First-principles data

Be3ZnSe4 (space group P-43m, no. 215) by DFT-r2SCAN => volume 18.6 Å³ per atom
B2NP (space group Cm, no. 8), +0.75% uniaxial strain along [010] by PBE+D3 => volume 9.7 Å³ per atom
BaS3 (space group P-42_1m, no. 113), -1% biaxial strain in the (110) plane by DFT-PBEsol => volume 23.4 Å³ per atom [experimental value: unstrained BaS3 (P21212): volume = 24.16 Å³/atom (diffraction)]
PbSb2O6-type CaSb2O6 (space group P-31m) by DFT-PBE => volume 14.0 Å³ per atom [experimental value: volume = 13.27 Å³/atom (294 K, diffraction)]